Simulation summary

[PBEsol] C2LiO2TaZr2 [R-3m, rhombohedral]: formation energy per atom = -1.8 eV atom⁻¹
[r2SCAN] Ga16Os6Sc6Sn [Fm-3m, cubic]: calculated energy band gap = 0.0 eV
[r²SCAN+U+rVV10] copper(I) perrhenate (CuReO4) [Pbcn, orthorhombic], (010) face: ionization potential = 5.8 eV
[r2SCAN] Bi7As9O24 [P1]: B_0 = 29 GPa
[r2SCAN] zincblende gallium arsenide: mass density = 5.27 g/cm³, decomposition energy ΔE_d (compound minus competing phases) = -450 meV atom⁻¹, cohesive energy (E_coh) = 3.30 eV atom⁻¹; vs expt.: density 5.31 g/cm³ (zincblende, 300 K), cohesive energy 3.26 eV per atom (bulk 3D crystal)
[HSE06] LiSrAs [P-6m2]: calculated minimum direct band gap = 1.57 eV, calculated E_gap with SO coupling = 1.16 eV
[r2SCAN] CeCmO4 [R-3m, rhombohedral]: average volume per atom = 13 Å³/atom
[r²SCAN+rVV10] LiMg6GaTe8 [F-43m]: modulus of elasticity in shear = 13 GPa, Young's modulus = 35 GPa
[r2SCAN] hexagonal cuprous ferrite: max. atomic moment = 3.86 Bohr magnetons, J_s = 0.00 T, energy of the lowest non-ferromagnetic order relative to the ferromagnetic state = -36.4 meV per magnetic atom; vs expt.: CuFeO2 (delafossite, rhombohedral, R-3m): saturation moment per atom 1.25 μB (powder, in a saturating field, 8 K, pulsed-field magnetization); CuFeO2 (R-3m): ordered moment 4.4 μB (for Fe, by neutron diffraction)
[r2SCAN] B5CaF3O7 [Cmc21, orthorhombic]: electronic part of the relative permittivity at the r²SCAN level = 2.36
[r2SCAN] N2O3Zr3 [Cmcm, orthorhombic], (023) face: surface energy per unit area = 1.2 J/m^2
[r2SCAN] La2InAlO6 [P21/c], interstitial H: E_bind (single H interstitial) = -3.03 eV, ΔV on adding one H atom = 12.5 Å^3, total magnetic moment of the cell with one extra H atom relative to the pristine cell = 1 Bohr magnetons
[r2SCAN] CsN36Nb5Si18W4 [Amm2, orthorhombic]: modulus of elasticity in shear = 42 GPa, Young's modulus = 107 GPa
[r²SCAN+rVV10] Cs6C32Te9 [Pmm2]: calculated energy band gap = 0.0 eV
[r2SCAN] AgBa12LaLu22O48 [Pm, monoclinic]: average volume per atom = 15 Å³/atom
[r2SCAN] PdPt2Cu3Ag12Au18 [P-3m1]: B_0 = 142 GPa